DFT results

AM05+SOC gives ZrCdCu (P$\bar{6}$m2) a volume of 17.4 Å³ per atom.
DFT (r2SCAN) gives InGaV$_2$O$_8$ (C2/m) a volume of 12.5 Å³ per atom.
DFT (PBEsol) predicts that AlKCs₂Cl₆ (Fm3̄m) has a volume of 29.4 Å³ per atom.
DFT (r2SCAN) predicts that MgIn$_2$Cl$_4$ (C2/m) has a volume of 27.6 Å³ per atom.
DFT (LDA) gives Sc$_4$PS$_3$ (Pm$\bar{3}$m) a volume of 16.9 Å³ per atom.
DFT (r2SCAN) predicts that LuCo (P21/m) has a volume of 18.4 Å³ per atom.
MACE-MPA-0 (machine-learned potential) gives Ba$_2$Bi$_2$O$_5$ (P4/mmm) a volume of 18.7 Å³ per atom.
N12 predicts that Pd₂VHfSi₄ (P4/mmm) has a volume of 14.1 Å³ per atom.
Stillinger-Weber (force field) predicts that Cd$_5$ZnSeS$_3$Te$_2$ (Cm) has a volume of 27.3 Å³ per atom.
DFT (r2SCAN) gives BaGaBO$_3$F$_2$ (P6$_3$/m) a volume of 12.4 Å³ per atom. Experimentally, it has a volume of 12.54 Å³/atom (diffraction).
HISS+SOC gives B4PAs2Sb (R3m) a volume of 13.9 Å³ per atom.
DFT (r2SCAN) predicts that RbKSn$_2$Sb$_2$ (P4mm) has a volume of 39.0 Å³ per atom.
DFT (LDA) predicts that K2MnCl4Br2 (I4/mmm) (+2.4% biaxial strain in the (001) plane) has a volume of 24.4 Å³ per atom.
DFT (LDA) predicts that KC$_2$S$_2$ (I4/mmm) has a volume of 21.4 Å³ per atom.
hybrid DFT (HSE06) gives TaAs$_2$ (P6$_2$22) (external pressure of 10 GPa) a volume of 15.6 Å³ per atom.
DFT (r2SCAN) gives La$_3$Zr$_2$N$_4$ (P$\bar{3}$m1) a volume of 17.3 Å³ per atom.
DFT (r2SCAN) predicts that KBiF₆ (P312) (remark: doubtful: it relaxed to a cell whose proportions differ from the given one's by over 8%) has a volume of 19.4 Å³ per atom. When KBiF6 (P-4c2) is measured, the volume is 17.33 Å³/atom (diffraction).
DFT (PBEsol) gives AgAuIn$_4$ (P4/mmm) a volume of 23.4 Å³ per atom.
r²SCAN+SOC gives LiNaHgF$_6$ (P312) a volume of 12.6 Å³ per atom.
r²SCAN+D3(BJ) predicts that Li$_2$TeI$_6$ (P$\bar{3}$1m) has a volume of 35.2 Å³ per atom.
DFT (r2SCAN) gives NiAl (P2$_1$3) a volume of 12.0 Å³ per atom. In the lab, NiAl (Pm-3m) shows a volume of 11.96 Å³/atom (diffraction).
DFT (r2SCAN) gives Ti$_5$Ga (Cmmm) (under uniaxial strain of +2% in the [001] direction) a volume of 16.6 Å³ per atom.
MS-PBEl predicts that CoPS (Pmn2$_1$) (under uniaxial strain of -2% in the [100] direction) has a volume of 13.3 Å³ per atom.
optB88-vdW gives TaTiMo$_4$ (P$\bar{3}$m1) a volume of 16.1 Å³ per atom.